In experiments on TiCo2 (Fd-3m), the volume is 12.55 Å³/atom (diffraction). MACE-MPA-0 (machine-learned potential) predicts that C15 TiCo2 [Fd-3m] has a volume of 13 Å³/atom. r2SCAN+D3(BJ)-ATM predicts that Ag₂Au₃Ba₃ [Cmcm] has a volume of 29 Å³/atom. r²SCAN predicts that Ta₃ZrSi₄C₈ [P1] has a volume of 12 Å³/atom. r²SCAN predicts that Al₂MoWN₄ [P3m1] has a volume of 11 Å³/atom. MACE-MPA-0 (machine-learned potential) gives In₃TlSc₄Se₈ [R3̄m] a volume of 26 Å³/atom. PBEsol predicts that Zn₂CuRu [R3̄m] has a volume of 13 Å³/atom. PBEsol gives Cd₆S₄TeSe [C2] a volume of 22 Å³/atom. PBEsol predicts that ZnPd₂RuSc₄ [C2/m] has a volume of 17 Å³/atom. EAM (force field) gives AlAgCu₂Ni [Pm] a volume of 14 Å³/atom. LDA gives WRu2Ir [Cmcm] a volume of 14 Å³/atom. PBEsol gives Ga2GeTe [I-42d] a volume of 26 Å³/atom. r²SCAN gives IrRu₅ [P6̄2m] a volume of 14 Å³/atom. PBEsol gives Ni₄Ca₇Sr [P1] a volume of 28 Å³/atom. B3LYP gives Cs4BaSrCd2As4 [I-42m] a volume of 40 Å³/atom. Experimentally, KZnSb (P63/mmc) has a volume of 31.24 Å³/atom (diffraction). HSE06 gives KZnSb [P-6m2] a volume of 32 Å³/atom. PBEsol predicts that Ni₄SrP₂ [P4₂/mnm] has a volume of 13 Å³/atom. PBEsol gives TiAlCu6 [Pmm2] a volume of 12 Å³/atom. MACE-MPA-0 (machine-learned potential) predicts that Ni₂PtSc₃ [P4/mmm] has a volume of 17 Å³/atom. PBEsol predicts that ZrCuAu₂Te₄ [Fmm2] has a volume of 29 Å³/atom. PBEsol gives Sn₂In₃Ni₅ [Cmcm] a volume of 16 Å³/atom. PBEsol predicts that Ga₃AlN₃P [Pm] has a volume of 13 Å³/atom. EAM (force field) gives Co3Ag2Cu2 [I4mm] a volume of 13 Å³/atom. EAM (force field) predicts that AlNi₂Mg [Fm3̄m] has a volume of 15 Å³/atom. MACE-MPA-0 (machine-learned potential) predicts that InZnLa [C2/m] has a volume of 26 Å³/atom.